Computed values

phosphorus oxybromide (POBr3) (space group #31), cell parameters taken from POCl3
functional: r2SCAN+D3(BJ)
calculated band gap: 3.6 eV

In3GaN3Sb (space group #156), uniaxial strain ∥ [0001]: +1.5%, transverse dimensions constant
functional: N12
calculated band gap: 0.0 eV

C7H7IO4 (space group P-1)
functional: HSE06+D3
calculated band gap: 3.5 eV

La3Si2C2 (space group #139)
functional: HSE06
calculated band gap: 0.0 eV

Sc3In5 (space group #65)
functional: HSE06
calculated band gap: 0.0 eV

Ti2HfMoC4 (space group #12)
functional: r2SCAN+D3(BJ)
calculated band gap: 0.0 eV

NbSi4C5 (space group #160)
functional: PBEsol
calculated band gap: 0.0 eV

K2Cd2STeSe (space group Cm), -0.75% biaxial strain in the (001) plane
functional: PBE0
calculated band gap: 2.8 eV

ordered PbGe0.2Sn0.8 (space group #160)
functional: mTASK
calculated band gap: 0.0 eV

ZrCuGe2 (space group #129)
functional: r²SCAN
calculated band gap: 0.0 eV

K3NaAg2SbBi (space group #6), ordered Pm structure with 52% unlike-atom pairs
functional: HSE06
remark: doubtful: a label or description may not fit the structure that was computed
calculated band gap: 1.3 eV

PdPtZnTe6 (space group #149)
functional: MS-B86bl
calculated band gap: 0.0 eV

V2ReS6 (space group #8), uniaxial strain ε = -1.5% along [010]
functional: HSEsol+SOC
calculated band gap: 0.0 eV

ordered Mg0.25Zn0.75Co (space group #123)
functional: optB86b-vdW
calculated band gap: 0.0 eV

permingeatite (Cu3SbSe4), (110) biaxial strain, ε∥ = -2.25%, ε⊥ = 0
functional: LDA
calculated band gap: 0.0 eV
experimental value: unstrained Cu3SbSe4 (I-42m): band gap 0.31 eV (300 K, reported gaps scatter widely, probably defects, absorption)

TiAg (space group #74)
functional: PBEsol+DMFT
calculated band gap: 0.0 eV

CsCuF4 (space group #123)
functional: SCAN
calculated band gap: 0.0 eV

yttrium disilicide (YSi2) (space group #141), cell parameters taken from USi2
functional: HSE06
calculated band gap: 0.0 eV
experimental value: unstrained YSi2 (phase not stated): band gap 0 eV (metallic, no gap)

ordered Mg0.5Zn0.5La2Ag (space group #166)
functional: PBEsol
calculated band gap: 0.0 eV

YRh2B2C (space group #139)
functional: optB88-vdW
calculated band gap: 0.0 eV

Sr3Ru2O7 (space group I4/mmm), -2% biaxial strain in the (110) plane
functional: HISS
calculated band gap: 0.0 eV

Ga3SbSTe5 (space group R3m)
functional: MGGAC
calculated band gap: 0.0 eV

Sc9In2GaN3 (space group #164)
functional: LAK
calculated band gap: 0.0 eV

Mo2Al3 (space group I4/mmm), +2.4% biaxial strain in the (001) plane
functional: PBEsol+DMFT
calculated band gap: 0.0 eV

Y3Ga5O12 garnet
functional: r²SCAN
calculated band gap: 4.3 eV
experimental value: band gap 6.6 eV (garnet, 298 K)

Ca3GeO (space group #74), uniaxial strain ε = +1.5% along [010]
functional: HSE06
calculated band gap: 0.5 eV
experimental value: Ca3GeO (Imma): optical gap 0.8 eV (from a Tauc plot for a direct gap, at room temperature, by diffuse reflectance, on a pressed powder)

Sr2TaZrO6 (space group #148), cell parameters taken from Ca2TaZrO6
functional: HSE06
calculated band gap: 0.0 eV

Na3GaI4 (space group #139), uniaxial strain ε = +1.5% along [110]
functional: HSE06
calculated band gap: 2.8 eV

NbNO2F6 (space group C2/m), at 1.5 GPa
functional: HSE06+D3(BJ)
calculated band gap: 6.0 eV

ordered LuIn0.5Ga0.5 (space group #123)
functional: PBEsol
calculated band gap: 0.0 eV

VNiSb (space group #62), cell parameters taken from VNiAs
functional: rMS-RPBEl
calculated band gap: 0.0 eV

C19Cr2Fe3O19Sb2 (space group P-1), -3% uniaxial strain along [010], other dimensions held
functional: HSE06
calculated band gap: 2.8 eV